First-principles data

| Compound | Space group | Case | Method | Remark | Result | experiment |
|---|---|---|---|---|---|---|
| ordered ZnSe0.4Te0.6 | Imm2, #44 | (100) facet, 8.3 Å thick layer | DFT-LDA | doubtful: it includes the strain energy of another functional's geometry | surface energy 0.49 J m⁻² | - |
| HgCd2Mg3Te6 | Cm, #8 | neutral point defect Hg_Te (site 5 of 6), supercell size: 36 atoms, reference: pure elements | r²SCAN | - | E_f 2.40 eV | - |
| SrLa2O4 | Cmcm | Ba substituting for La, 25% Ba | r²SCAN | - | lattice parameter along the a axis 3.602 Å; lattice parameter b 12.18 Å; cell parameter along the c axis 11.40 Å; average distance from the dopant site to its 6 nearest neighbors 2.686 Å; relative change in mean atomic volume 2.777 % | - |
| alpha-Rb2Te | - | - | HSE | - | calculated smallest direct gap 2.496 eV | - |
| ZrHf4CN4 | I4mm, #107 | point defect O_N (site 1 of 4), substitution level 1/20 | SevenNet-0 (machine-learned potential) | - | substitution energy E_sub -1.15 eV | - |
| SrMnSn | P4/nmm | neutral Sn interstitial, 24-atom cell | r²SCAN | - | M_tot per cell 0.047 μ_B; maximum atom-resolved spin moment 4.275 μ_B | - |
| H8Mn4P4SO19 | P1, #1 | - | vdW-DF-cx | not the ground state | calculated largest gap near EF 0.594 eV; calculated occupied-unoccupied gap 0.594 eV | - |
| CrB-type NiB | - | - | GGA-PBEsol | - | DOS within ~0.4 eV of EF 0.310 states/eV per atom | - |
| SnC7 | P-43m | - | HSE | - | effective mass of electrons 0.45 m_0 | - |
| Ag8Pt15IrZr8 | I-4m2, #119 | - | r²SCAN | - | lattice parameter along the a axis 8.240 Å; cell parameter along the c axis 15.81 Å | - |
| RuRh3Co2 | P3m1 | - | MACE-MPA-0 (machine-learned potential) | - | enthalpy of formation 0.07 eV/atom | - |
| AgPdPtB | R3m, #160 | (11-20) facet, 7.7 Å thick layer | r²SCAN | - | work function Φ 4.86 eV | - |
| InSbSe | Cm, #8 | nanosheet, 1 layer thick | HSE06+D3 | doubtful | conduction band minimum below the vacuum level 3.59 eV | - |
| AgCl | R3m, #160 | (11-20) facet, 4.2 Å thick layer | GGA-PBEsol | - | ionization potential (IP) 5.95 eV | AgCl (Fm-3m): ionisation energy = 6 eV (photoemission threshold) |
| Ga5NiPdSr | Imm2, #44 | - | r²SCAN | - | cell volume per atom 18.0 Å³ per atom | - |
| monoclinic CoPb2TeO6 | C2/m, #12 | point defect Ga_Co, substitution level 1/4 | r²SCAN | - | substitution energy E_sub -0.50 eV | - |
| ZnPo | F-43m | (110) surface, 15.5 Å film | r²SCAN | - | ionization potential (IP) 4.88 eV | - |
| InAu | Cmcm, #63 | (001) facet, 12.8 Å thick layer | OFR2 | - | calculated energy band gap 0.00 eV | bulk InAu (phase not stated): band gap = 0 eV (a metal, no gap) |
| ZnNaKO2 | C2/c, #15 | (001) facet, 4.4 Å thick layer | r²SCAN | - | surface energy 0.52 J m⁻² | - |
| NiCs2Cl5 | I4mm, #107 | - | WC | - | maximum atom-resolved spin moment 0.649 μ_B | - |
| ZnPt5Ta4 | P4/mmm, #123 | - | HSE | doubtful: it includes the strain energy of another functional's geometry | enthalpy of formation -0.77 eV/atom | - |
| BaSi2 | P6/mmm, #191 | - | r²SCAN | - | lattice parameter along the a axis 4.133 Å; cell parameter along the c axis 5.108 Å | a = 4.39, c = 4.83 Å (diffraction) |
| ZnPd2Sr | C2/m, #12 | neutral point defect Zn_Pd, supercell size: 36 atoms, reference: pure elements | r2SCAN+SOC | doubtful: it includes the strain energy of another functional's geometry | E_f 0.81 eV | - |
| Na2CdSnO4 | P2/m | neutral Sn-on-Cd antisite, 32-atom cell, from the pure elements | SevenNet-l3i5 (machine-learned potential) | - | E_f 0.62 eV | - |